LDA gives the Lu-Co-Ga compound LuCoGa5 [P4/mmm] an average volume per atom of 15.5 Å3/atom.
r²SCAN gives CaSn2CdO4 [Pm] a calculated lowest direct band-gap energy E_dir of 1.660 eV.
LDA predicts that Ga3NSb2 [P3m1] has an average volume per atom of 22.3 Å3/atom.
PBE predicts that yttrium manganese iron oxide (Y2MnFeO6) [P4/mmm] has a ρ_calc of 5.854 g cm⁻³, a ⟨d_NN⟩ of 2.042 Å, an a-axis lattice constant of 3.781 Å, a unit cell dimension c of 7.633 Å and a mean distance d_avg of the 12 nearest atoms from the Y site of 2.682 Å.
LDA gives indium aluminum gallium oxide (InAl2GaO6) [Cm] a calculated lowest direct band-gap energy E_dir of 2.668 eV.
In the lab, GaN (P63mc) shows a bulk modulus of 207 GPa (wurtzite, single crystal, X-ray diffraction). PBE gives wurtzite gallium mononitride an incompressibility of 168 GPa.
revTPSS gives the W-Co-Pt compound W2CoPt [Pmm2] a D(E) averaged from about 0.2 eV below to about 0.2 eV above E_F of 0.562 states/eV per atom and a Fermi velocity averaged over the Fermi surface of 4.518 10⁵ m/s.
When In (I4/mmm) is measured, the volume is 25.49 Å³/atom (diffraction). PBEsol gives In (indium metal) [P6/mmm] an average volume per atom of 26.3 Å3/atom.
PBEsol predicts that LaCuOS (lanthanum copper oxysulfide) [P4/nmm] (+1.5% uniaxial strain along [110]) has a total energy per atom referenced to zero strain of 1.309 meV/atom and a uniaxial stress (+ tensile, − compressive) of 1.764 GPa.
Measurements on GeFe2O4 (Fd-3m) find an ordered moment of 4.05 μB (for Fe, the largest amplitude of a modulated moment, at 1.8 K, by neutron diffraction, on a powder). r²SCAN gives GeFe2O4 [Fd-3m] a D(E) averaged from about 0.4 eV below to about 0.4 eV above E_F of 0.356 states/eV per atom, a DOS spin polarization near E_F of -98.52 % and a highest spin moment of any atom of 3.463 Bohr magnetons.
PBEsol gives Mo4AlC3 [P63/mmc] (+1.5% uniaxial strain along [11-20]) a D(E) averaged from about 0.4 eV below to about 0.4 eV above E_F of 0.649 states/eV per atom, a total energy per atom referenced to zero strain of 1.820 meV/atom and a uniaxial stress (+ tensile, − compressive) of 3.717 GPa.
LDA predicts that Pb2SeTe [P4/mmm] (remark: doubtful: it includes the strain energy of another functional's geometry) has a formation enthalpy of -0.39 eV per atom.
PBE predicts that cadmium aluminum indium oxide (Cd2AlIn3O8) [R-3m] (+2.4% biaxial strain in the (0001) plane) has a calculated electronic band gap of 0.89 eV.
WC gives Ti2Mo3Co3 [Amm2] (remark: doubtful: it includes the strain energy of another functional's geometry) a formation enthalpy of 0.10 eV per atom.
LDA predicts that indium gallium telluride (In2GaTe4) [P3m1] has a formation enthalpy of -0.19 eV per atom.
PBE predicts that hafnium titanium nitride (Hf3TiN4) [C2/m] (+0.75% biaxial strain in the (010) plane) has an a-axis lattice constant of 10.58 Å, a lattice constant b of 3.160 Å, a unit cell dimension c of 5.547 Å, a ρ_calc of 11.63 g cm⁻³, a ⟨d_NN⟩ of 2.231 Å and a minimum distance from Hf to its nearest neighbors of 2.226 Å.
PET-MAD-S 1.6 (machine-learned potential) predicts that an ultrathin sheet of hafnium zirconium selenide (HfZrSe4) (+3% uniaxial strain along a shortest lattice vector, other dimensions held) has a softest optical mode frequency at q = 0 (negative if unstable) of 55.37 1/cm.
PBE predicts that the Ti-V-Co compound TiVCo2 [Pmm2] has a D(E) averaged from about 0.2 eV below to about 0.2 eV above E_F of 1.259 states/eV per atom and a Fermi velocity averaged over the Fermi surface of 2.327 10⁵ m/s.
PBEsol predicts that magnesium zinc tin oxide (MgZnSn4O10) [Amm2] (+2% biaxial strain in the (001) plane) has a calculated lowest direct band-gap energy E_dir of 1.391 eV.
PET-OMAD-S (machine-learned potential) predicts that GeSiS2Se2 [P1] (P1 order with 58% unlike pairs) has an incompressibility of 21 GPa.
Measurements on MoAl5 (P6322) find a volume of 15.43 Å³/atom (diffraction). rSCAN gives the Mo-Al compound MoAl5 [P6_322] an average volume per atom of 15.1 Å3/atom.
PBEsol gives titanium cobalt germanide (TiCo6Ge6) [P6/mmm] an average volume per atom of 12.5 Å3/atom.
PBE+U predicts that Na3Gd3ZnSb4 [Cmc21] has a formation enthalpy of -0.65 eV per atom.
PBEsol predicts that GaAlAsSb [Pmm2] (on the lattice of GaAlPSb) has a ⟨d_NN⟩ of 2.476 Å and a mean distance d_avg of the 4 nearest atoms from the As site of 2.447 Å.
EAM (force field) gives NiAgCu2 [I-4m2] (+2.4% uniaxial strain along [110], other dimensions held) a total energy per atom referenced to zero strain of 3.525 meV/atom and a uniaxial stress (+ tensile, − compressive) of 3.435 GPa.
r²SCAN gives sodium manganese oxide (Na2MnO3) [C2/m] a highest spin moment of any atom of 2.970 Bohr magnetons.
PBE predicts that NiRu [P4/mmm] has a ρ_calc of 10.72 g cm⁻³, a ⟨d_NN⟩ of 2.589 Å, an a-axis lattice constant of 2.589 Å, a unit cell dimension c of 3.693 Å and a mean distance d_avg of the 12 nearest atoms from the Ru site of 2.597 Å.
PBEsol gives magnesium zinc oxide (MgZn4O5) [R3m] a m_h* (harmonic average over directions) of 0.584 m_e.
PBE predicts that ZrTaC2 [P4/mmm] has a density of states at the Fermi level of 0.289 states/eV per atom and a Fermi velocity averaged over the Fermi surface of 7.454 10⁵ m/s.
PBEsol predicts that magnesium cadmium zinc selenide (MgCdZnSe3) [P3m1] (remark: doubtful) has an average high-frequency dielectric constant of 6.675 and an orientationally averaged refractive index in the long-wavelength limit of 2.583.
PBEsol predicts that tungsten titanium silicide (W3TiSi5) [Cm] has a D(E) averaged from about 0.2 eV below to about 0.2 eV above E_F of 0.396 states/eV per atom.
RPBE predicts that strontium hafnium ruthenium oxide (Sr2HfRuO6) [I4/m] (+1% biaxial strain in the (100) plane) has an average volume per atom of 13.7 Å3/atom.